Simulation summary

BEEF-vdW gives InTi2C MAX phase (remark: without LO-TO splitting) a highest-frequency Γ mode without LO–TO splitting of 619 cm-1.
revPBE gives gallium(III) arsenide (remark: without LO-TO splitting) a highest-frequency Γ mode without LO–TO splitting of 246 cm-1. Experiment gives it a highest zone-centre phonon of 269 cm⁻¹ (far-infrared ellipsometry).
PBEsol gives 1T-platinum(IV) sulfide (remark: without LO-TO splitting) a highest-frequency Γ mode without LO–TO splitting of 327 cm-1. In experiments on PtS2 (P-3m1), the highest zone-centre phonon is 343 cm⁻¹ (film, Raman).
rev-vdW-DF2 gives xenotime holmium orthophosphate (remark: without LO-TO splitting) a highest-frequency Γ mode without LO–TO splitting of 1028 cm-1. Measurements on it find a highest zone-centre phonon of 1057 cm⁻¹ (Raman).
PET-OMat, harmonic, on a structure that the potential relaxed and DFT didn't gives double perovskite Cs2NaFeCl6 (Fm-3m) (remark: without LO-TO splitting) a highest-frequency Γ mode without LO–TO splitting of 294 cm-1. Measurements on it find a highest zone-centre phonon of 299.7 cm⁻¹ (single crystal, 110 K, polarised Raman scattering).
PET-MAD, harmonic, on a structure that the potential relaxed and DFT didn't gives tetragonal BiOBr (P4/nmm) (remark: without LO-TO splitting) a highest-frequency Γ mode without LO–TO splitting of 449 cm-1.
PBE+D3 predicts that monoclinic EuKGeS4 (P21) (remark: without LO-TO splitting) has a highest-frequency Γ mode without LO–TO splitting of 400 cm-1.
SCAN gives orthorhombic potassium sulphate (Pnma) (remark: without LO-TO splitting) a highest-frequency Γ mode without LO–TO splitting of 1172 cm-1. Experiment gives K2SO4 (Pnma) a highest zone-centre phonon of 1146 cm⁻¹ (powder, Raman).
r2SCANh predicts that tetragonal BiOI (P4/nmm) (remark: without LO-TO splitting) has a highest-frequency Γ mode without LO–TO splitting of 461 cm-1.
PET-MAD, harmonic, on a structure that the potential relaxed and DFT didn't gives Ti3GeC2 (P63/mmc) (remark: without LO-TO splitting) a highest-frequency Γ mode without LO–TO splitting of 631 cm-1. In the lab, it shows a highest zone-centre phonon of 664 cm⁻¹ (highest Raman-active mode, A1g, Raman spectroscopy).
rev-vdW-DF2 predicts that monoclinic KLuW (remark: without LO-TO splitting) has a highest-frequency Γ mode without LO–TO splitting of 913 cm-1.
BEEF-vdW predicts that cubic double perovskite barium magnesium tungstate (remark: without LO-TO splitting) has a highest-frequency Γ mode without LO–TO splitting of 774 cm-1. Measurements on it find a highest zone-centre phonon of 817 cm⁻¹ (ordered perovskite, nu1 mode of WO6 octahedron, Raman).
optB88-vdW gives ilmenite cobalt(II) titanate (remark: without LO-TO splitting) a highest-frequency Γ mode without LO–TO splitting of 645 cm-1. As measured, it has a highest zone-centre phonon of 695 cm⁻¹ (powder, Raman spectroscopy).
r2SCAN+U, harmonic predicts that T′-phase neodymium cuprate (remark: without LO-TO splitting) has a highest-frequency Γ mode without LO–TO splitting of 513 cm-1. In experiments on it, the highest zone-centre phonon is 510 cm⁻¹ (single crystal, 300 K, infrared reflectance).
r2SCAN+D4 predicts that ZnAl2O4 spinel (Fd-3m) (remark: without LO-TO splitting) has a highest-frequency Γ mode without LO–TO splitting of 788 cm-1. Measurements on it find a highest zone-centre phonon of 758 cm⁻¹ (single crystal, Raman).
optB88-vdW predicts that chalcopyrite CuGaS2 (I-42d) (remark: without LO-TO splitting) has a highest-frequency Γ mode without LO–TO splitting of 341 cm-1. Measurements on it find a highest zone-centre phonon of 372 cm⁻¹ (chalcopyrite, Raman spectroscopy).